BiAlSc2O6 in R3 by DFT-PBE => calculated smallest direct gap 2.649 eV
barium disulfide (BaS2) in I4/mmm by GW (G0W0@PBE) => calculated smallest direct gap 2.628 eV
platinum(II) sulfide (PtS) in P42/mmc by HSE06@PBE => calculated smallest direct gap 1.608 eV [expt.: band gap 1.4 eV (powder, diffuse reflectance)]
TaCuO3 in Cmcm by r²SCAN+rVV10 => calculated smallest direct gap 1.408 eV [expt.: TaCuO3 (R-3c): band gap 2.23 eV (powder, diffuse reflectance)]
ZrSi2O6 in C222, -1% [100] uniaxial strain by HSE06@PBE => calculated smallest direct gap 6.943 eV
In5GaAs6 in Cm, +2.4% biaxial strain in the (001) plane by DFT-HSE06 (remark: doubtful: the gap is so narrow that the bands may be crossed or inverted) => calculated smallest direct gap 0.168 eV
tin dioxide (SnO2) in Pbcn, using the TiO2 cell parameters by DFT-r2SCAN => calculated smallest direct gap 3.616 eV [expt.: SnO2 (Pbcn): band gap 3.74 eV (film, optical transmission)]
double perovskite strontium magnesium tungstate in I4/m, at p = 10 GPa by HSE06@PBE => calculated smallest direct gap 4.873 eV [expt.: Sr2MgWO6 (I4/m) at ambient pressure: optical gap 3.6 eV (at room temperature, from the onset of optical absorption)]